DFT results

| Crystal | Symmetry | observed | Method | Mean atomic volume [Å³ per atom] |
|---|---|---|---|---|
| Pd12Cu3Sn4 | P63/m | - | r²SCAN | 15 |
| HfNi4Si2 | P42/mnm | - | r²SCAN | 12 |
| Li4Sr3CaGa2Al2N8 | P-1 | - | r²SCAN | 13 |
| CdZnSeS | Pca21 | - | r2SCAN+rVV10 | 24 |
| SnGe2O6 | P42/mnm | - | r²SCAN | 10 |
| CdGa2Se4 | R3 | CdGa2Se4 (I-4): volume = 25.28 Å³/atom (diffraction) | r2SCAN+rVV10 | 27 |
| Rb4PbSnGe2 | I-4 | - | r2SCAN+rVV10 | 38 |
| La6PdGa2 | P-62m | - | r²SCAN | 30 |